Computed values

* orthorhombic RuPtS4 [Cmmm], external pressure of 6 GPa: PBEsol density of states within about 0.2 eV of the Fermi level 0.844 states/eV per atom
* rhombohedral BiMn2SbO6 [R3]: RPBE theoretical band gap 0.00 eV
* monoclinic CuInCl4 [P2/m]: r2SCAN+D4 theoretical smallest direct gap 0.866 eV
* trigonal BAlNP [P3m1]: PBEsol lowest optical phonon at the zone centre (negative if imaginary) 90.51 cm⁻¹
* tetragonal Cs2BaPbCl6 [P4/mmm]: PBE lattice constant a 5.905 Å, lattice constant c 11.79 Å, density 3.325 g/cm³, mean distance to the nearest neighbour 3.135 Å
* anti-Ruddlesden-Popper Ca4Sb2O [I4/mmm]: HSE06@PBE theoretical band gap 1.78 eV
* orthorhombic NbWMoSi6 [Fmm2]: PBEsol volume 13.7 Å³ per atom
* VTaTiC3 [P3m1]: PBEsol resistivity times mean free path, ρλ (along c) 12.84 10⁻¹⁶ Ω m²
* monoclinic Ge4SSe7 [C2], (010) biaxial strain, ε = +1.5%: PBE+D3(BJ) (remark: doubtful) hole mass (harmonic mean over directions) 0.513 m_e
* rhombohedral CuNiSeTe [R3m]: PBE theoretical band gap 0.00 eV
* monoclinic GeSi3O8 [C2/m]: r2SCAN lattice constant a 8.467 Å, lattice constant b 5.454 Å, lattice constant c 4.244 Å, density 4.827 g/cm³, mean distance to the nearest neighbour 1.774 Å, β of the conventional cell 90.45 °
* trigonal PtSeTe [P3m1]: SCAN (remark: doubtful: it includes the strain energy of another functional's geometry) energy of formation -0.50 eV per atom
* tetragonal ThRh2Si2 [I4/mmm]: r2SCAN lowest optical phonon at the zone centre (negative if imaginary) 114.0 cm⁻¹
* wurtzite MgTe [P63mc]: r2SCAN+D3(BJ) volume 33.1 Å³ per atom [measured: volume 32.42 Å³/atom (diffraction)]
* Zr4AlGe [P-6m2]: PBE volume 20.2 Å³ per atom
* trigonal Pb3Hg3S3TeSe2 [P31m]: MS2 (remark: doubtful: it includes the strain energy of another functional's geometry) energy of formation -0.15 eV per atom
* orthorhombic BaSrHfTiO6 [Pmmm], -3% [001] uniaxial strain: PBEsol lattice constant a 4.077 Å, lattice constant b 5.744 Å, lattice constant c 5.520 Å, density 7.030 g/cm³, mean distance to the nearest neighbour 2.131 Å, shortest distance from O to its first shell of neighbours 1.934 Å
* rhombohedral Y2PbZrO6 [R32]: HSE06 theoretical band gap 3.00 eV
* La2PbHfO6 [R-3], at 1.5 GPa: r2SCAN lattice constant a 6.159 Å, lattice constant c 14.55 Å, density 7.918 g/cm³, mean distance to the nearest neighbour 2.179 Å, shortest distance from O to its first shell of neighbours 2.084 Å, longest distance from O to its first shell of neighbours 2.084 Å
* cristobalite-like boron phosphate, under uniaxial strain of +1% in the [100] direction, other dimensions fixed: PBE+D3(BJ) mean electron mass 1.39 electron masses
* hexagonal Al2AgCu [P-6m2]: PET-OMat-S (machine-learned potential) lowest optical phonon at the zone centre (negative if imaginary) 75.49 cm⁻¹
* orthorhombic Ta2O5 (tantala) [Pbam], (001) biaxial strain, ε = -1%: PBEsol lowest optical phonon at the zone centre (negative if imaginary) 50.96 cm⁻¹, mean electronic relative permittivity 4.064, long-wavelength refractive index (mean over directions) 2.016 [measured: unstrained Ta2O5 (phase not stated): electronic permittivity 4.84 (refractive index squared), refractive index 2.24 (single crystal, at 514.5 nm)]
* monoclinic In6Te7 [P21/m]: r2SCAN theoretical band gap 0.00 eV
* tetragonal TmNi9Sn2 [P4/mbm]: PBE lattice constant a 8.171 Å, lattice constant c 4.854 Å